DFT results

GaPO4 in I-4 (+0.5% uniaxial deformation along [110]) was studied in PBEsol+D3, where its atomic volume equals 13.5 Å^3/atom. When unstrained GaPO4 (P3121) is measured, the volume is 12.74 Å³/atom (293 K, diffraction).
YGeS in P4/nmm was studied in rMS-RPBEl, where its atomic volume equals 21.1 Å^3/atom.
BaPtTe in P-6m2 was studied in optB86b-vdW, where its formation energy per atom equals -1.15 eV atom⁻¹.
AlAu2Zr in Immm was studied in r²SCAN, where its lattice parameter a equals 4.684 Å, its unit-cell edge length b equals 4.686 Å, its lattice parameter c equals 6.580 Å, its mass density equals 11.78 g cm⁻³, its avg. NN distance rNN equals 2.862 Å and its average bond length from Au to its 8 closest atoms equals 2.862 Å.
Ga3Ru2Sr in P6/mmm was studied in PBEsol, where its lowest ω_opt(Γ) (< 0 if imaginary) equals 70.40 cm-1.
Within HSE06, V2CGe MAX phase is found to have a computed Eg of 0.00 eV. Experiment gives it a band gap of 0 eV (MAX phase, a metal, no gap).
SnCdPb2Se4 in R-3m was studied in BEEF-vdW, where its computed lowest direct bandgap equals 0.453 eV.
Lu6TeS12 in R-3 (in the unit cell of Sc6TeS12) was studied in PBEsol (remark: without LO-TO splitting), where its highest Γ-point phonon frequency equals 366 cm-1.
Within r²SCAN, Sn3PdCa2 in Cm is found to have an atomic volume of 25.4 Å^3/atom.
Al3Rh2Mn in P4/mmm was studied in SOGGA, where its formation energy per atom equals -0.79 eV atom⁻¹.
ZnPtTaLi in F-43m was studied in HSE06, where its computed lowest direct bandgap equals 1.635 eV.
Within r²SCAN, TaCo2Al in P4/mmm is found to have a Debye temperature ΘD from the average sound velocity of 442.1 K.
Within HSEsol, GaN in P4_2/mnm (12 GPa) is found to have a computed lowest direct bandgap of 3.505 eV. Experiment gives GaN (P63mc) at ambient pressure a band gap of 3.42 eV (direct).
Within PBEsol, YSnSb2 in P4/mmm is found to have a computed Eg of 0.00 eV.
In4PAsSb2 in P-4m2 was studied in WC (remark: without LO-TO splitting), where its highest Γ-point phonon frequency equals 281 cm-1.
Within r²SCAN, B4P2AsSb in P-4m2 (-3% uniaxial deformation along [001]) is found to have a strain energy per atom of 10.44 meV per atom and a longitudinal stress in uniaxial tension (+) or compression (−) of -7.977 GPa.
AlGa2N3 in P3m1 (20 GPa) was studied in QSGW, where its computed Eg equals 5.17 eV. Experimentally, AlGa2N3 (alloy, P63mc) has a band gap of 4.09 eV (film, photoluminescence peak).
Within r2SCAN+D3(BJ), ZrIn2ZnN4 in I-4 is found to have an atomic volume of 14.5 Å^3/atom.
Within r²SCAN, Nb2Co3O8 in P-1 is found to have a mass density of 5.727 g cm⁻³, an avg. NN distance rNN of 1.934 Å, a lattice parameter a of 5.074 Å, a unit-cell edge length b of 5.672 Å, a lattice parameter c of 5.909 Å and a mean bond length between the Co site and its 4 nearest neighbours of 2.046 Å.
Within r²SCAN, Pb2Y in Cmcm ((100)-plane biaxial strain: +0.75%) is found to have a near-Fermi-level density of states (DOS, window half-width ≈ 0.2 eV) of 0.437 states/eV per atom.
Within PBEsol, HfTiSb in P4/nmm is found to have a near-Fermi-level density of states (DOS, window half-width ≈ 0.2 eV) of 0.594 states/eV per atom, a Hill shear modulus of 36.17 GPa, a VRH Young's modulus of 99.41 GPa, an elastic stiffness constant C11 of 164.1 GPa, an elastic stiffness constant C12 of 131.1 GPa and an elastic stiffness constant C13 of 94.12 GPa.
Within PBEsol, ordered RuAl0.75In2.25 in P1 (+2.4% equibiaxial strain in (001), other strain components zero) is found to have a computed Eg of 0.00 eV.
Within r2SCAN+D3(BJ)-ATM, NbSrNO2 in P4mm (+4.5% shear, axes [100] and [001]) is found to have a strain energy per atom of 6.507 meV per atom and a shear component of the stress tensor of 3.357 GPa.
Within r²SCAN, GaAlNAs in P2221 (-1% biaxial strain in the (010) plane) (remark: doubtful) is found to have a λe-ph of 0.206 and an electron MFP at 300 K of 13.21 nm.
Within LDA, Ti3Pt in Pm-3n is found to have a formation energy per atom of -0.71 eV atom⁻¹.
GeO2 in I4_1/amd was studied in HSE06, where its computed Eg equals 4.57 eV. As measured, GeO2 (amorphous) has an optical gap of 5.6 eV (absorption edge, fused glass).
Sn2PtS3Se3 in P3m1 was studied in LDA (remark: doubtful: the gap is so narrow that the bands may be inverted), where its conduction-band effective mass equals 0.37 mₑ.
Within r²SCAN, AlInN2 in Pmn21 is found to have a mass density of 5.529 g cm⁻³, an avg. NN distance rNN of 1.945 Å, a lattice parameter a of 3.295 Å, a unit-cell edge length b of 5.861 Å, a lattice parameter c of 5.281 Å and a mean bond length between the In site and its 4 nearest neighbours of 2.143 Å.
β-MoZnO4 (+1.5% uniaxial deformation along [001]) was studied in HSE06, where its computed lowest direct bandgap equals 3.747 eV, its strain energy per atom equals 1.500 meV per atom and its longitudinal stress in uniaxial tension (+) or compression (−) equals 2.840 GPa. As measured, unstrained MoZnO4 (wolframite, P2/c) has a band gap of 3.22 eV.
AlPt2Sc3 in Immm ((001)-plane biaxial strain: -1%) was studied in r²SCAN, where its atomic volume equals 18.7 Å^3/atom.
Within GAM, Co3ScB2 in P6/mmm is found to have an atomic volume of 10.0 Å^3/atom. When it is measured, the volume is 10.23 Å³/atom (diffraction).
Within PBEsol, InAl3P3Sb in Pmm2 (-3% biaxial strain in the (001) plane) is found to have a strain energy per atom of 14.94 meV per atom and an average of the two in-plane principal stresses (tension taken as positive) of -3.413 GPa.